Calculated properties

Within r2SCAN, ordered Mg0.5Zn0.5O (R3m, No. 160) (at 4 GPa) is found to have an atomic volume of 11.5 Å3/atom.
Ta3V2N5 (P-6m2, No. 187) was studied in PBEsol, where its atomic volume equals 9.8 Å3/atom.
ordered Ga0.8Al0.2Sb (I-4m2, No. 119) was studied in PET-OMAD-S (machine-learned potential), where its atomic volume equals 28.6 Å3/atom.
Within PET-OMat-S (machine-learned potential), ordered Ga1.5Al0.5NP (P3m1, No. 156) is found to have an atomic volume of 15.8 Å3/atom.
Within r²SCAN+SOC, HfZr2Cu (P4/mmm, No. 123) (under biaxial strain of -0.8% in the (001) plane) is found to have an atomic volume of 19.8 Å3/atom.
Within r2SCAN, chalcopyrite magnesium germanium diarsenide (at 2 GPa) is found to have an atomic volume of 23.9 Å3/atom.
CdZnSnO4 (Imma, No. 74) was studied in r²SCAN+rVV10, where its atomic volume equals 12.6 Å3/atom.
Within LDA, ordered Cd0.6Zn0.4Se0.2Te0.8 (R3m, No. 160) is found to have an atomic volume of 29.1 Å3/atom.
Within rMS-RPBEl, Cs2N3I (P4/mbm) is found to have an atomic volume of 36.0 Å3/atom.
Ti3Ge5As (C2) was studied in HSE06, where its atomic volume equals 15.6 Å3/atom.
YSc2In3N6 (P3m1, No. 156) was studied in HSE06, where its atomic volume equals 12.4 Å3/atom.
L12 NbRh3 (under biaxial strain of -3% in the (110) plane) was studied in PBEsol, where its atomic volume equals 13.7 Å3/atom. Experiment gives unstrained NbRh3 (Pm-3m) a volume of 14.43 Å³/atom (diffraction).
TiP2O6F2 (P-3m1) (+1.5% biaxial strain in the (0001) plane) was studied in r²SCAN+D3(BJ), where its atomic volume equals 12.7 Å3/atom.
Mg2CuAlSe4 (I-42m, No. 121) (under biaxial strain of +3% in the (100) plane) was studied in PET-OMAD-S (machine-learned potential), where its atomic volume equals 24.0 Å3/atom.
AgBiOTe (P4/nmm, No. 129) was studied in MS-B86bl, where its atomic volume equals 21.1 Å3/atom.
MoZnSb (I4mm, No. 107) was studied in PET-OMAD-S (machine-learned potential), where its atomic volume equals 16.7 Å3/atom.
Mn2CoSn (F-43m, No. 216) (-2.4% axial strain in the [111] direction) was studied in HSE03, where its atomic volume equals 15.1 Å3/atom.
Within HSE06, ordered K0.5Na0.5CuTe0.5Se0.5 (C2/m, No. 12) is found to have an atomic volume of 24.5 Å3/atom.
CuBiOTe (P4/nmm, No. 129) (+0.75% axial strain in the [100] direction) was studied in PBEsol, where its atomic volume equals 19.1 Å3/atom.
cadmium(II) selenide (CdSe) (R3m, No. 160) was studied in r2SCAN, where its atomic volume equals 28.9 Å3/atom. As measured, CdSe (P63mc) has a volume of 28.05 Å³/atom (diffraction).
ordered GaP0.5Sb0.5 (Cm, No. 8) was studied in LDA, where its atomic volume equals 23.6 Å3/atom.
Within r²SCAN+SOC, HfV3P2 (I4mm) (-0.75% biaxial strain in the (110) plane) is found to have an atomic volume of 13.8 Å3/atom.
Within OFR2, Ti2W5 (R-3m, No. 166) is found to have an atomic volume of 15.7 Å3/atom.
Within r2SCAN, NaInZrSe3 (P21/m) is found to have an atomic volume of 25.8 Å3/atom.
Within MACE-MPA-0 (machine-learned potential), 15R-zinc(II) sulfide (+2.4% axial strain in the [11-20] direction) is found to have an atomic volume of 20.4 Å3/atom. Experimentally, unstrained ZnS (15-layer polytype, R3m) has a volume of 19.85 Å³/atom (diffraction).
Within MS2, LiCaP (P-6m2) is found to have an atomic volume of 19.8 Å3/atom.
Within PET-OMat-S (machine-learned potential), Ti2Zr2BiSb (Cmcm, No. 63) is found to have an atomic volume of 22.0 Å3/atom.
Sc6TaVO2 (Fm-3m, No. 225) was studied in LDA, where its atomic volume equals 16.0 Å3/atom.
SnGe (P-3m1) was studied in GFN1-xTB (tight binding), where its atomic volume equals 28.5 Å3/atom.
Within r2SCAN, Hg2Mg3S5 (R3m) is found to have an atomic volume of 24.0 Å3/atom.
Within PBEsol, LaMnPb (P4/nmm, No. 129) (remark: not the ground state) is found to have an atomic volume of 25.9 Å3/atom.
Within HSE06, Ag8Ga (I4/mmm, No. 139) is found to have an atomic volume of 17.5 Å3/atom.